Computed values

According to r²SCAN+rVV10, AgBeAsO4 (R-3m) has a heat of formation of -1.57 eV atom⁻¹.

According to r²SCAN+U, Cs2NaNiF6 (C2/m) (remark: the magnetic order is undecided) has a maximum on-site magnetic moment of 0.91 Bohr magnetons, a saturation magnetization of 0.07 T and a magnetic energy difference ΔE = E_other − EFM (lowest-energy other order) of 0.0 meV per magnetic atom.

According to r²SCAN+U, PbVO3 (Pnma) has a mean atomic volume of 11.8 Å^3/atom. In the lab, PbVO3 (P4mm) shows a volume of 13.49 Å³/atom (293 K, diffraction).

According to r²SCAN, Mn2RuPd9 (P-3m1) has a maximum on-site magnetic moment of 4.22 Bohr magnetons, a saturation magnetization of 0.89 T, a magnitude of the spin polarisation of the Fermi-level density of states of 52 % and a magnetic energy difference ΔE = E_other − EFM (lowest-energy other order) of 43 meV per magnetic atom.

According to GGA-PBE, Fe2O3 (Cc) has a total magnetic moment per atom of 0.00 μ_B/atom. In experiments on Fe2O3 (γ), the saturation moment per atom is 0.46 μB (0 K).

At the r²SCAN level, Zr5Pt3 (P63/mcm) shows a mean atomic volume of 19.9 Å^3/atom.

At the HSE06 level, CsAu2TaTe4 (P2) shows a computed direct gap Eg^dir of 1.93 eV.

At the HSE06 level, PbHfF6 (P-31c) shows a mean atomic volume of 19.4 Å^3/atom.

At the HSE06 level, BiMnO3 (C2/c) shows an Eg (HSE06) of 0.38 eV. When it is measured, the band gap is 0.9 eV (monoclinic distorted perovskite, powder, soft X-ray emission and absorption).

According to r²SCAN, PrCo4Ni (P-6m2) has a mean atomic volume of 14.3 Å^3/atom.

According to r²SCAN, KMo2Cl4F3 (C2) has a ρ_calc of 3.39 g cm⁻³ and an atomisation energy per atom of 3.94 eV atom⁻¹.

At the r²SCAN level, NaTaNi2Sb2 (I-42d) shows a ρ_calc of 8.54 g cm⁻³, a decomposition energy ΔEd (compound minus competing phases) of 22 meV/atom and an atomisation energy per atom of 4.25 eV atom⁻¹.

At the r²SCAN level, PtInSn (F-43m) shows a shear modulus of 32 GPa and a Young's modulus of 86 GPa.

At the HSE06 level, BiHf2NbO8 (P1) shows a computed direct gap Eg^dir of 4.01 eV.

According to r²SCAN+U, K2CoCl6 (Fm-3m) (remark: the magnetic order is undecided) has a total magnetic moment per atom of 0.33 μ_B/atom.

At the HSEsol level, Ag4MgSnTe4 (P4mm) shows a ρ_calc of 6.82 g cm⁻³.